Calculated properties

crystal & space group & experiment & method & bulk modulus [GPa] \\
\hline
tetragonal Cu3Hg2Al3Te8 & P-4 & - & r²SCAN & 51 \\
cubic Co2VGe & Fm-3m & - & r²SCAN & 222 \\
monoclinic SrSn3(PO4)4 & P21 & - & GGA-PBEsol & 55 \\
ScTiRh2SbTe & P-4m2 & - & r²SCAN & 135 \\
Rh2Ti3Se7S & Cm & - & r²SCAN & 61 \\
Y7ScO12 & C2/c & - & r2SCAN+rVV10 & 154 \\
monoclinic Zr6Al4N3 & C2/m & - & r²SCAN & 155 \\
monoclinic Ga2Ge2O7 & P2/m & - & r²SCAN & 199 \\
monoclinic KLa5C2Cl10 & P21/c & - & r2SCAN+rVV10 & 40 \\
rhombohedral BaCu2Ga & R-3m & - & GGA-PBEsol & 56 \\
monoclinic Ba2Sr6Hf2Sn2O14SeS & C2 & - & r²SCAN & 106 \\
orthorhombic Ba3ZnO & Cmcm & - & r²SCAN & 26 \\
tetragonal La3BN3 & P4/mmm & - & GGA-PBEsol & 127 \\
monoclinic KVN2 & C2/c & - & r2SCAN+rVV10 & 47 \\
NiGaAl & F-43m & - & r²SCAN & 125 \\
CaV3O7 & Pnma & - & r2SCAN+U & 59 \\
rhombohedral KTi3N4 & R-3m & - & GGA-PBEsol & 183 \\
monoclinic Zn2PtO4 & P2/c & - & r²SCAN & 174 \\
cubic CaNi6InN2 & Fm-3m & - & r²SCAN & 180 \\
Li5Hf13N16 & P2/m & - & r²SCAN & 212 \\
K2NiO2 & I4/mmm & - & r2SCAN+U & 34 \\
monoclinic NiTc2O8 & C2/m & - & r2SCAN+U+rVV10 & 24 \\
monoclinic HfNb3Se2 & P21/m & - & r2SCAN+rVV10 & 88 \\
monoclinic Zr4BN & C2/m & - & r²SCAN & 139 \\
tetragonal InPO4 & I41/amd & InPO4 (Cmcm): bulk modulus 97 GPa (powder, synchrotron XRD in a diamond anvil cell) & r²SCAN & 162 \\
KTlLa2Th2Ti2O12 & Pmma & - & r²SCAN & 99 \\
Zr3Ni5Pd4 & P-3m1 & - & r²SCAN & 187 \\
tetragonal Fe2Co & P4/mmm & - & r²SCAN & 195 \\
orthorhombic NaDyTi2O6 & Pmn21 & - & r²SCAN & 176 \\
orthorhombic DyFeO3 & Pnma & - & r2SCAN+U & 197 \\
monoclinic ThB2O5 & P21/c & - & r²SCAN & 203 \\
InGaAs2 & Pmn21 & - & r2SCAN+rVV10 & 66 \\